Computed values

Q: What does r2SCAN give for Al2 Ba1 La2 Si2 (No. 71)?
A: The volume is 27.7 Å³ per atom.

Q: What does r2SCAN give for a hydrogen interstitial (H_{i}) in Cd1 Ni2 Tb2 (No. 127) (remark: 4f moments left out)?
A: The binding energy of one added H atom is 0.50 eV, the volume that one added H atom takes up is 2.3 Å³ and the change of the cell's net moment with one H atom added is 0.00 μB.

Task: estimate the VASP (PBE, half hole) result for the HSi–Si(CCH) dimer structure (ε = −0.5%).
Answer: Si 2p shift of the left atom 0.27 eV and Si 2p shift of the right atom 0.55 eV

Q: What does r2SCAN give for Co1 Ge1 Sn2 (No. 64)?
A: The largest atomic moment is 0.91 μB, the magnetisation is 0.00 T, the size of the spin polarisation at Fermi level is 0.0 % and the lead of parallel spins over the best other order is -23 meV per magnetic atom.

Q: What does r2SCAN+rVV10 give for Cu3 K3 S1 Se2 (No. 59)?
A: The net magnetic moment is 0.00 μB per atom.

Task: estimate the r2SCAN+rVV10 result for the (110) surface of zinc-blende GaSb (F-43m).
Answer: ionization potential 4.68 eV
When it is measured, the ionisation energy is 4.91 eV ((110) face).

Q: What does r2SCAN+rVV10 give for chalcopyrite CuGaS2?
A: The density is 4.46 g/cm³, the energy above competing phases is -67 meV/atom and the cohesive energy is 4.04 eV/atom.
In experiments on CuGaS2 (I-42d), the density is 4.35 g/cm³ (gallite, calculated from X-ray cell).

Task: estimate the PET-MAD result for Mg1 Pt1 Si1 (100) (No. 62).
Answer: adsorption energy of whole CH4 by a learned potential, which relaxed the structures -0.21 eV and energy of CH4's fragments side by side by a learned potential, which relaxed the structures 0.64 eV

Task: estimate the DFT code (LDA) result for Si(111) functionalized with 1/3 ML each of CH3, Cl and SiH3 under −3% strain (remark: counted from the hydrogen-terminated face).
Answer: added surface stress -0.238 N/m

Q: What does r2SCAN give for TiP2 (Pnma)?
A: The volume is 14.2 Å³ per atom.

Q: What does the study of a defect (r2SCAN+rVV10, against HSE06's band edges) give for a hydrogen interstitial (H_{i}) in Ag1 Se2 Sm1 (No. 113)?
A: The defect's formation energy in mid-gap, under the growth that favours it is 1.68 eV.

Q: What does r2SCAN give for Ge3SiO8 (P21/c)?
A: The hole self-trapping energy is 0.13 eV and the depth of the self-trapped hole's level is 0.91 eV.

Q: What does r2SCAN give for a neutral oxygen monovacancy (V_{O}) in Cu1 O4 Sr2 (No. 139)?
A: The change of the net moment by a vacancy is 0.97 μB.

Q: What does r2SCAN give for Ni2 Sb1 Sn1 Zr2 (No. 115)?
A: The density is 7.86 g/cm³, the energy above competing phases is -3 meV/atom, the cohesive energy is 5.16 eV/atom and the states at Fermi level is 0.39 per eV per atom.

Q: What does r2SCAN+rVV10 give for AgCl (P63/mmc)?
A: The calculated band gap is 1.43 eV.
In experiments on AgCl (Fm-3m), the band gap is 3.2 eV (298 K).

Q: What does r2SCAN+rVV10 give for Ge1 S6 Sn2 (0001) (No. 162) (against: ZnO)?
A: The semilocal ionisation energy is 6.93 eV and the semilocal electron affinity is 5.41 eV.

Q: What does r2SCAN give for As1 I3 Zn3 (No. 36)?
A: The formation energy is -0.54 eV per atom.

Task: estimate the r2SCAN result for ordered Ta0.5Nb0.5C (No. 123).
Answer: density 11.06 g/cm³, energy above competing phases 23 meV/atom, cohesive energy 8.07 eV/atom and states at Fermi level 0.33 per eV per atom

Task: estimate the r2SCAN result for Ag1 Pb1 Y1 (No. 189).
Answer: formation energy -0.50 eV per atom

Q: What does r2SCAN give for a (001)-oriented surface of pašavaite (Pd3Pb2Te2)?
A: The work function is 4.33 eV.

Task: estimate the PBEsol result for Ca1 H6 In1 Ir1 (No. 216).
Answer: density 5.74 g/cm³ and states at Fermi level 0.02 per eV per atom

Task: estimate the HSE06 result for La2 O2 Se1 (No. 164).
Answer: calculated least direct gap 3.63 eV

Task: estimate the r2SCAN+rVV10 result for TbBeCl5 (C2/c).
Answer: volume 27.1 Å³ per atom

Task: estimate the RPBE result for KHg2-type SrAl2 (011).
Answer: adsorption energy of N by RPBE -0.91 eV